rhombohedral CaPbTe<sub>2</sub> [R-3m, no. 166], light: 638, lifetime: 1, gap: HSE06, bands: semilocal
functional: HSE06, with r²SCAN's spin-orbit correction
calculated energy gap of the cell's light-absorbing material: 1.11 eV

monoclinic TeBrCl [P2<sub>1</sub>/c, no. 14], light: 520, lifetime: 1, gap: HSE06, bands: semilocal
functional: HSE06, with r²SCAN's spin-orbit correction
calculated energy gap of the cell's light-absorbing material: 1.64 eV

spinel MgSc2Se4 [Fd-3m]
functional: HSE06, with r²SCAN's spin-orbit correction
calculated energy gap of the cell's light-absorbing material: 1.90 eV
expt.: band gap = 2.3 eV (powder, optical absorption)

zincblende GeSi
functional: HSE06, with r²SCAN's spin-orbit correction
calculated energy gap of the cell's light-absorbing material: 1.03 eV
expt.: Si0.5Ge0.5 (alloy, amorphous): optical gap = 1.45 eV (film, hydrogenated a-Si,Ge:H, about 50 at.% Ge, glow discharge, Tauc plot)

orthorhombic NaSi<sub>2</sub>N<sub>3</sub> [Cmc2<sub>1</sub>, no. 36]
functional: HSE06, without spin-orbit coupling
calculated energy gap of the cell's light-absorbing material: 5.76 eV

CuTaS3 [Pnma]
functional: HSE06, with r²SCAN's spin-orbit correction
calculated energy gap of the cell's light-absorbing material: 1.14 eV
expt.: optical gap = 1.0 eV (roughly, at an unstated temperature, by diffuse reflectance, on a powder)

chalcopyrite ZnSiAs2 [I-42d]
functional: HSE06, with r²SCAN's spin-orbit correction
calculated energy gap of the cell's light-absorbing material: 1.69 eV
expt.: band gap = 1.7 eV (chalcopyrite, 300 K, direct)

27R-SiC [R3m]
functional: HSE06, without spin-orbit coupling
calculated energy gap of the cell's light-absorbing material: 2.92 eV
expt.: SiC (phase not stated): band gap = 3.26 eV

tetragonal MgHgSn<sub>2</sub>P<sub>4</sub> [I-4, no. 82]
functional: HSE06, with r²SCAN's spin-orbit correction
calculated energy gap of the cell's light-absorbing material: 1.30 eV

tetragonal Hg1 Sn1 Te4 Tl2 [#121]
functional: HSE06, with r²SCAN's spin-orbit correction
calculated energy gap of the cell's light-absorbing material: 0.68 eV

monoclinic Bi<sub>6</sub>TiO<sub>8</sub>(PO<sub>4</sub>)<sub>2</sub> [C2, no. 5]
functional: HSE06, with r²SCAN's spin-orbit correction
calculated energy gap of the cell's light-absorbing material: 4.15 eV

MgCdZn2Te4 [I-4], light: lamp, lifetime: 1, gap: HSE06, bands: semilocal
functional: HSE06, with r²SCAN's spin-orbit correction
calculated energy gap of the cell's light-absorbing material: 1.99 eV